Q: What does HSE give for the tetragonal YNbSi (001) surface (No. 129) (film 15.4 angstroms in thickness)?
A: The density of states within about 0.2 eV of the Fermi level is 0.725 states/eV per atom.

Q: What does PBEsol+DMFT give for cobalt incorporated on the arsenic sublattice (CoAs) (3-fold site) in monoclinic As$_2$Se$_3$ (arsenic triselenide) (No. 12) (1-in-12 replacement)?
A: The largest lasting moment of a d shell in the paramagnet is 0.212 μB and the largest instantaneous moment of a d shell is 1.314 μB.

Task: estimate the r²SCAN result for a (100) film of LaAuGaAl2 (about 9 Å thick ({100} on the underlying tetragonal axes)).
Answer: work function 4.0 eV

Task: estimate the SevenNet-l3i5 (machine-learned potential) result for L12 Fe$_3$Ga (No. 221).
Answer: volume 12 Å³ per atom
As measured, it has a volume of 12.67 Å³/atom (diffraction).

Task: estimate the rev-vdW-DF2 result for the orthorhombic Ca$_2$In (010) surface (No. 62) (film 8.0 angstroms in thickness).
Answer: density of states within about 0.2 eV of the Fermi level 0.982 states/eV per atom

Task: estimate the PET-MAD-S 1.6 (machine-learned potential) result for the orthorhombic Na$_2$AgCl$_3$ (001) surface (No. 71) (film 11.7 angstroms in thickness).
Answer: surface energy 0.4 J/m²

Q: What does LDA give for tantalum incorporated on the niobium sublattice (TaNb) (next to 5 Nb and 3 W) in rhombohedral Nb$_4$W$_3$ (No. 166) (1-in-16 replacement)?
A: The density of states within about 0.4 eV of the Fermi level is 0.854 states/eV per atom.

Task: estimate the rSCAN result for a (101) slab of tetragonal Ga$_2$Te$_5$ (digallium pentatelluride) (No. 87) (film 5.1 angstroms in thickness) (remark: doubtful: it includes the strain energy of another functional's geometry).
Answer: surface energy 0.1 J/m²

Task: estimate the GGA-PBEsol result for the tetragonal Li$_6$S$_2$Se (101) surface (No. 139) (film 4.0 angstroms in thickness).
Answer: ionization potential 4.9 eV

Task: estimate the PBEsol+DMFT result for the (010) surface of TiVO4 (P21/m) (7.3 Å film).
Answer: largest lasting moment of a d shell in the paramagnet 1.897 μB and largest instantaneous moment of a d shell 2.162 μB

Task: estimate the r²SCAN+rVV10 result for cadmium incorporated on the silicon sublattice (CdSi) in cubic In$_2$Si$_2$O$_7$ (indium disilicate) (No. 227) (1-in-8 replacement).
Answer: net spin moment of the cell 2 μB and largest spin moment on one atom 0.217 μB

Task: estimate the HSE06+D3(BJ) result for a 2D slab of monoclinic Hf$_2$Sn$_3$S$_9$Se (No. 8) (2 ML).
Answer: electron affinity 5.1 eV

Task: estimate the LDA result for monoclinic Ru$_3$Ir$_8$ (No. 12).
Answer: density of states within about 0.4 eV of the Fermi level 0.912 states/eV per atom

Q: What does PET-MAD-S 1.6 (machine-learned potential) give for the (001) surface of TiAl (I41/amd) (10.9 Å film)?
A: The surface energy is 1.7 J/m².

Q: What does r²SCAN+rVV10 give for a neutral cobalt vacancy (VCo) in tetragonal Co$_4$PtNi$_4$ (No. 139) (supercell size: 27 atoms, reference: pure elements) (remark: doubtful: it includes the strain energy of another functional's geometry)?
A: The formation energy is 1.8 eV.

Q: What does r²SCAN+rVV10 give for Sn6Te4S5 (P1)?
A: The density is 5.600 g/cm³, the mean distance to the nearest neighbour is 2.698 Å, the lattice constant a is 6.944 Å, the lattice constant b is 6.997 Å, the lattice constant c is 9.915 Å and the mean distance from Te to its 3 nearest neighbours is 2.960 Å.

Q: What does GGA-PBEsol give for the rhombohedral CrNbCN (11$\bar{2}$0) surface (No. 160) (film 6.1 angstroms in thickness)?
A: The mean distance to the nearest neighbour is 1.898 Å, the distance between the film's outermost nuclei is 4.662 Å and the shortest distance between two atoms is 1.780 Å.

Task: estimate the r²SCAN result for a neutral Zn vacancy (site 2 of 3) in HgZn2S3 (Pmm2) (48-atom cell).
Answer: mean outward shift of the defect site's first shell of neighbours -0.040 Å and largest shift of a host atom 0.147 Å

Task: estimate the SCAN+rVV10 result for a neutral As vacancy (site 1 of 4) in GaAl6As7 (I-4m2) (28-atom cell, from the pure elements) (remark: doubtful: it includes the strain energy of another functional's geometry).
Answer: formation energy 3.7 eV

Task: estimate the TM result for the tetragonal NbNiSi$_2$ (100) surface (No. 129) (film 8.9 angstroms in thickness).
Answer: net magnetic moment 0.0 μB per atom

Task: estimate the GGA-PBEsol result for orthorhombic Nb$_{16}$CuPt (No. 65).
Answer: bulk modulus 191 GPa

Q: What does GGA-PBEsol give for monoclinic NaLi$_3$NpO$_5$ (No. 8)?
A: The net magnetic moment is 0.1 μB per atom.

Q: What does optB88-vdW give for the orthorhombic Ru$_3$Rh (100) surface (No. 44) (film 8.1 angstroms in thickness)?
A: The density of states within about 0.2 eV of the Fermi level is 1.547 states/eV per atom.

Task: estimate the HSE result for Br substituting for Te in PtSeTe (C2/m) (1 in 12) (remark: doubtful: it includes the strain energy of another functional's geometry).
Answer: substitution energy 0.5 eV